{"formula": "BaMgZn", "sg": "P4/nmm, tetragonal", "xc": "DFT-r2SCAN", "intrinsic resistivity at 300 K [micro-ohm cm]": 28.6}
{"formula": "ordered Ga0.25Al0.75N", "sg": "P3m1, trigonal", "case": "under 15 GPa", "xc": "vdW-DF3-opt2", "cell volume per atom [Å3/atom]": 10.1}
{"formula": "bismuth tellurium iodide (BiTeI)", "sg": "C2/m, monoclinic", "experiment": "BiTeI (trigonal layered ambient-pressure phase, P3m1): highest zone-centre phonon 150 cm⁻¹ (single crystal, polarised Raman spectroscopy)", "xc": "r2SCAN+D3(BJ)", "remark": "without LO-TO splitting", "maximum zone-center phonon frequency (no LO-TO splitting) [1/cm]": 150}
{"formula": "ZrTaSn2S8", "sg": "C2/m, monoclinic", "xc": "PET-MAD-S 1.6 (machine-learned potential)", "Voigt–Reuss–Hill shear modulus [GPa]": 25.61, "Hill-averaged Young's modulus [GPa]": 63.45, "VRH Poisson's ratio": 0.239, "v_L (polycrystal) [km s⁻¹]": 4.080, "S-wave velocity of the polycrystalline material [km s⁻¹]": 2.391, "θ_D^el [K]": 274.9}
{"formula": "Mg2Zn3CdSe4Te2", "sg": "Cm, monoclinic", "xc": "DFT-HSE06", "highest Γ-point phonon frequency of the simulation cell [1/cm]": 317.4, "energy of mixing ΔE_mix (reference states: MgZn2Se2Te and MgCd2Se2Te, both in space group P3m1) [meV atom⁻¹]": 2.302}
{"formula": "AlHfZn4", "sg": "P6/mmm, hexagonal", "xc": "PET-OMAD-S (machine-learned potential)", "incompressibility [GPa]": 95}
{"formula": "Mg3ZnO4", "sg": "C2/m", "case": "-1.5% biaxial strain in the (100) plane", "xc": "DFT-PBEsol", "remark": "without LO-TO splitting", "maximum zone-center phonon frequency (no LO-TO splitting) [1/cm]": 565}
{"formula": "Ca4NPSe", "sg": "Cmcm, orthorhombic", "xc": "DFT-r2SCAN", "ΔH_f [eV/atom]": -1.52}
{"formula": "Ta2NbN3", "sg": "P63/mmc, hexagonal", "xc": "DFT-HSE06", "calculated energy gap [eV]": 0.00}
{"formula": "Ti2TaAl5", "sg": "Pmm2, orthorhombic", "xc": "DFT-PBEsol", "frequency of the lowest Γ-point optical mode (negative values denote imaginary frequencies) [1/cm]": 147.3, "electron-phonon coupling constant λ": 0.280, "mean free path of electrons at 300 K [nm]": 8.477}
{"formula": "Heusler Co2MnGa", "sg": "Fm-3m", "case": "+1.6% uniaxial strain along [110]", "xc": "DFT-HSE06", "remark": "doubtful", "cell volume per atom [Å3/atom]": 13.7}
{"formula": "MgScNO", "sg": "P4/mmm, tetragonal", "xc": "PET-OMAD-S (machine-learned potential)", "remark": "without LO-TO splitting", "maximum zone-center phonon frequency (no LO-TO splitting) [1/cm]": 547}